compound, space group, system, observed, theory, result
tetragonal BaAu3Ga, No. 107, -, -, PBEsol, mean density of states in a window of roughly ±0.2 eV centred on EF 0.464 states/eV per atom; modulus of rigidity (Hill average) 9.44 GPa; Hill Young's modulus EH 27.22 GPa; elastic stiffness c11 110.8 GPa; elastic stiffness c12 42.78 GPa; elastic stiffness c13 77.30 GPa
RuNi2Cu, P-6m2, -1.5% uniaxial strain along [1-100], -, LDA, mean density of states in a window of roughly ±0.2 eV centred on EF 1.094 states/eV per atom; mean Fermi velocity ⟨vF⟩ 3.162 10⁵ m/s
orthorhombic ordered TiRh2Si0.5Ge0.5, No. 65, "+1.5% biaxial strain in the (001) plane, other dimensions held", -, PBEsol, mean density of states in a window of roughly ±0.2 eV centred on EF 0.463 states/eV per atom; strain energy Es 10.44 meV per atom; avg. in-plane stress (+ = tension) 7.866 GPa
BaTa2P2, I4/mmm, -, -, r2SCAN, mean density of states in a window of roughly ±0.2 eV centred on EF 0.403 states/eV per atom; direction-averaged ωp 4.022 eV; intraband plasma energy for polarisation parallel to the basal plane 4.542 eV; ωp ∥ c 2.697 eV; direction-averaged resistivity scaling figure of merit (ρ0λ) 18.70 10⁻¹⁶ Ω m²; ρ0λ within the basal plane 15.55 10⁻¹⁶ Ω m²
trigonal Ge3C, No. 156, "-2.4% biaxial strain in the (10-10) plane, other dimensions held", -, GFN1-xTB (tight binding), mean density of states in a window of roughly ±0.2 eV centred on EF 0.130 states/eV per atom; strain energy Es 16.00 meV per atom; avg. in-plane stress (+ = tension) -6.086 GPa
Mg4ZrAg, P4/mmm, -, -, HSE06, mean density of states in a window of roughly ±0.2 eV centred on EF 0.401 states/eV per atom
Zr2AgAl, I4/mmm, on the lattice of Zr2ZnAl, -, HSE12s, mean density of states in a window of roughly ±0.2 eV centred on EF 0.655 states/eV per atom; mean Fermi velocity ⟨vF⟩ 4.637 10⁵ m/s
tetragonal Rb2PdF5, No. 123, "+2.4% biaxial strain in the (100) plane, other dimensions held", -, HSE06, mean density of states in a window of roughly ±0.2 eV centred on EF 0.058 states/eV per atom; strain energy Es 5.315 meV per atom; avg. in-plane stress (+ = tension) 1.642 GPa
orthorhombic MoB2 (molybdenum diboride), No. 59, -, MoB2 (phase not stated): Young's modulus 569 GPa, r2SCAN, mean density of states in a window of roughly ±0.2 eV centred on EF 0.188 states/eV per atom; modulus of rigidity (Hill average) 221.1 GPa; Hill Young's modulus EH 530.3 GPa; Voigt-Reuss-Hill Poisson ratio ν_VRH 0.199; longitudinal acoustic velocity (polycrystalline average) 9.288 km/s; S-wave velocity of the polycrystalline material 5.694 km/s
tetragonal V2S, No. 129, -, -, vdW-DF3-opt1, mean density of states in a window of roughly ±0.2 eV centred on EF 0.739 states/eV per atom
tetragonal Si2Al, No. 123, -, -, HSE06, mean density of states in a window of roughly ±0.2 eV centred on EF 0.351 states/eV per atom; mean Fermi velocity ⟨vF⟩ 9.953 10⁵ m/s
tetragonal Ti4Cr, No. 87, -3% biaxial strain in the (001) plane, -, HSE06, mean density of states in a window of roughly ±0.2 eV centred on EF 0.883 states/eV per atom; strain energy Es 22.77 meV per atom; avg. in-plane stress (+ = tension) -7.541 GPa
Ti2GaN, R-3m, +0.75% shear strain between [1-100] and [0001], -, r2SCAN+rVV10, mean density of states in a window of roughly ±0.2 eV centred on EF 0.395 states/eV per atom; mean Fermi velocity ⟨vF⟩ 3.622 10⁵ m/s; strain energy Es 0.236 meV per atom; shearing stress 0.793 GPa
tetragonal YAgCu, No. 107, -, -, HSE12s, mean density of states in a window of roughly ±0.2 eV centred on EF 0.357 states/eV per atom; mean Fermi velocity ⟨vF⟩ 6.239 10⁵ m/s
MnPd2In, Fm-3m, -1.5% biaxial strain in the (001) plane, "unstrained MnPd2In (cubic, Fm-3m): ordered moment 4.3 μB (for Mn, 4.2 K)", HSE06, mean density of states in a window of roughly ±0.2 eV centred on EF 0.340 states/eV per atom; spin polarisation near the Fermi level -13.41 %; maximum spin magnetic moment on a single atom 4.521 μ_B; strain energy Es 0.333 meV per atom; avg. in-plane stress (+ = tension) -0.791 GPa
Sr2Pt3Sn, R-3m, -, -, r2SCAN, mean density of states in a window of roughly ±0.2 eV centred on EF 0.470 states/eV per atom; direction-averaged ωp 5.130 eV; intraband plasma energy for polarisation parallel to the basal plane 4.121 eV; ωp ∥ c 6.708 eV; direction-averaged resistivity scaling figure of merit (ρ0λ) 13.12 10⁻¹⁶ Ω m²; ρ0λ within the basal plane 18.33 10⁻¹⁶ Ω m²
Sr2TiGaN, P4/mmm, -, -, HSE06, mean density of states in a window of roughly ±0.2 eV centred on EF 0.243 states/eV per atom; spin polarisation near the Fermi level 23.81 %; maximum spin magnetic moment on a single atom 0.782 μ_B
tetragonal HfTiWPd, No. 99, on the lattice of HfTiNbPd, -, HSE06, mean density of states in a window of roughly ±0.2 eV centred on EF 0.551 states/eV per atom; mean Fermi velocity ⟨vF⟩ 4.900 10⁵ m/s
hexagonal LaIr3Ge2, No. 191, -, -, optB88-vdW, mean density of states in a window of roughly ±0.2 eV centred on EF 0.358 states/eV per atom
orthorhombic ZrAu2In, No. 47, on the lattice of ZrIr2In, -, HISS, mean density of states in a window of roughly ±0.2 eV centred on EF 0.394 states/eV per atom; mean Fermi velocity ⟨vF⟩ 7.059 10⁵ m/s
tetragonal ZrNi2As2, No. 139, -, -, HSE06, mean density of states in a window of roughly ±0.2 eV centred on EF 0.383 states/eV per atom
Pb3SnS2Te2, P3m1, at 6 GPa, -, PBEsol, mean density of states in a window of roughly ±0.2 eV centred on EF 0.366 states/eV per atom
SrRuO3, I4/mcm, +0.5% biaxial strain in the (110) plane, "unstrained SrRuO3 (Pnma): ordered moment 1.4 μB (for Ru, neutron powder diffraction)", LDA, mean density of states in a window of roughly ±0.2 eV centred on EF 0.682 states/eV per atom; spin polarisation near the Fermi level -9.44 %; maximum spin magnetic moment on a single atom 0.927 μ_B
trigonal LaPt2PdSi2, No. 164, -, -, HISS, mean density of states in a window of roughly ±0.2 eV centred on EF 0.339 states/eV per atom